Q: What does HSE give for Cs₂BeSiO₄ [F4̄3m]?
A: The calculated lowest direct bandgap is 7.43 eV.

Task: estimate the r²SCAN result for NaGaO2 [I-42d].
Answer: magnetization M 0.00 μ_B/atom

Q: What does r²SCAN+rVV10 give for SnRuS [P2₁/c]?
A: The V/N is 18.0 Å³/atom.

Q: What does GGA-PBE give for TiPt₂ [P6₄22]?
A: The density ρ is 15.39 g/cm^3, the energy relative to the most stable decomposition products is 69 meV atom⁻¹, the cohesive energy of the solid is 6.30 eV per atom and the electronic DOS g(EF) is 0.99 per eV per atom.

Q: What does rev-vdW-DF2 give for ordered RbI₀.₂₅Br₀.₇₅ [Pm3̄m]?
A: The magnetization M is 0.00 μ_B/atom.

Task: estimate the GGA-PBEsol result for LaPtAl [Pnma].
Answer: V/N 21.1 Å³/atom

Q: What does r²SCAN give for Ti5InC4 [R3m]?
A: The V/N is 12.1 Å³/atom.

Task: estimate the r²SCAN result for LiAg₃F₆ [R3̄].
Answer: density ρ 5.86 g/cm^3, energy relative to the most stable decomposition products 78 meV atom⁻¹ and cohesive energy of the solid 3.13 eV per atom

Q: What does r²SCAN give for LuMnNi4 [F-43m]?
A: The formation enthalpy is -0.35 eV per atom.

Task: estimate the r²SCAN+rVV10 result for Ca₂Mn₂(CN₂)N₂ [R3̄m].
Answer: V/N 13.2 Å³/atom

Q: What does r²SCAN+U give for CaFeO₂Br [C2/m]?
A: The calculated bandgap is 2.70 eV.

Task: estimate the r²SCAN result for KXeTeF₇ [Cmcm].
Answer: calculated bandgap 3.03 eV

Q: What does r²SCAN give for IrVO₄ [P4̄2₁m]?
A: The maximum magnetic moment on an individual atom is 0.44 Bohr magnetons, the magnetisation μ0M is 0.00 T, the spin polarization ratio at the Fermi energy (absolute value) is 97 % and the energy advantage of parallel spin alignment over the best alternative arrangement is -32 meV per magnetic atom.

Q: What does GGA-PBE give for rhombohedral BaTiO3 [R3m]?
A: The V/N is 13.4 Å³/atom.
In the lab, it shows a volume of 12.84 Å³/atom (diffraction).

Task: estimate the r²SCAN+rVV10 result for GaH₂Br₅ [P1].
Answer: calculated lowest direct bandgap 3.86 eV

Task: estimate the r²SCAN result for Ba₁₃Ni₂In₄ [Immm].
Answer: magnetization M 0.29 μ_B/atom